Simulation summary

Compound & Symmetry & Case & Functional & Remark & Result & experiment \\
\hline
ordered InP0.2Sb0.8 & R3m & - & DFT-PBEsol & - & formation energy from the elements -0.1 eV per atom & - \\
CaBiAsO6 & P312 & +1% biaxial strain in the (11-20) plane & DFT-PBEsol & - & minimum optical phonon frequency ω_min at the Γ point (imaginary modes negative) 104.5 cm⁻¹; relative permittivity εr (electronic contribution, averaged over directions) 4.368; directionally averaged long-wavelength refractive index 2.090 & - \\
1T-SnSe2 & P-3m1 & at p = 4 GPa & r2SCAN+rVV10+SOC & - & mean atomic volume 24 Å³/atom & SnSe2 (P-3m1) at ambient pressure: volume 25.73 Å³/atom (diffraction) \\
Al2Hf & P6/mmm & - & DFT-HSE06 & - & DOS near EF (about ±0.2 eV) 0.345 states/eV per atom; Fermi velocity averaged over the Fermi surface 7.635 10⁵ m/s & - \\
GaAl2Zn3Ir6 & Immm & sheared by +2.4% between the [001] and [010] axes & DFT (LDA) & - & DOS near EF (about ±0.4 eV) 0.317 states/eV per atom & - \\
Al4Cu4W3Cr & I4mm & - & DFT-HSE06 & - & theoretical energy band gap 0.0 eV & - \\
RhCaGe3 & I4mm & - & DFT-PBEsol & - & formation energy from the elements -0.6 eV per atom & - \\
SnMgF6 & Fm-3m & - & DFT (LDA) & - & mean atomic volume 15 Å³/atom & - \\
CrVMoWC2 & P4mm & - & DFT-PBEsol & - & bulk modulus B 318 GPa & - \\
Fr2Na3Cl5 & C2/m & - & DFT-r2SCAN & - & Debye temperature ΘD from the average sound velocity 163.4 K & - \\
SnK2H6 & P-3m1 & - & DFT-HSE06 & - & formation energy from the elements 0.0 eV per atom & - \\
Ti3N4 & C2/m & - & MGGAC & - & hole effective mass mh* harmonically averaged over directions 0.570 m0 & - \\
ordered Zn2Sn0.5Si0.5O4 & F-43m & - & rigid-ion Morse (force field) & - & mean atomic volume 10 Å³/atom & - \\
Cs3KRb2Au3Cl3 & Cm & - & DFT-HSE06 & - & theoretical min. direct gap 3.352 eV & - \\
PtRh2Co & I-4m2 & - & WC & - & DOS near EF (about ±0.2 eV) 1.436 states/eV per atom; Fermi velocity averaged over the Fermi surface 2.990 10⁵ m/s; spin polarisation near the Fermi level -17.86 %; largest single-site spin moment (m_max) 1.852 μ_B & - \\
TlNaTe2 & R-3m & - & BEEF-vdW & - & formation energy from the elements -0.3 eV per atom & - \\
PdPt2Bi2 & R-3m & - & DFT (LDA) & doubtful: it includes the strain energy of another functional's geometry & formation energy from the elements -0.2 eV per atom & - \\
VTa5N6 & P-6 & - & PET-OMAD-S (machine-learned potential) & - & VRH shear modulus G 175.7 GPa; Hill Young's modulus EH 439.9 GPa; single-crystal elastic constant C11 490.6 GPa; single-crystal elastic constant C12 218.1 GPa; single-crystal elastic constant C13 152.1 GPa; single-crystal elastic constant C33 640.9 GPa & - \\
GaNaSTe & Cc & at the lattice parameters of AgGaSTe & DFT-r2SCAN & without LO-TO splitting & highest-frequency Γ mode without LO–TO splitting 364 cm⁻¹ & - \\
GaPt2Sc3 & P4/mmm & - & DFT-PBEsol & - & mean atomic volume 18 Å³/atom & - \\
Al3Cu2Mo3 & P3m1 & - & DFT-PBEsol & - & DOS near EF (about ±0.2 eV) 0.637 states/eV per atom; VRH shear modulus G 55.44 GPa; Hill Young's modulus EH 148.2 GPa; single-crystal elastic constant C11 236.4 GPa; single-crystal elastic constant C12 157.1 GPa; single-crystal elastic constant C13 69.97 GPa & - \\
TiNi5 & Cmmm & - & DFT-PBEsol & without LO-TO splitting & highest-frequency Γ mode without LO–TO splitting 282 cm⁻¹ & - \\
Fr2K2OI2 & I4/mmm & - & optPBE-vdW & - & minimum optical phonon frequency ω_min at the Γ point (imaginary modes negative) 26.09 cm⁻¹ & - \\
Sn7C & Pm & - & DFT-r2SCAN & - & formation energy from the elements 0.4 eV per atom & - \\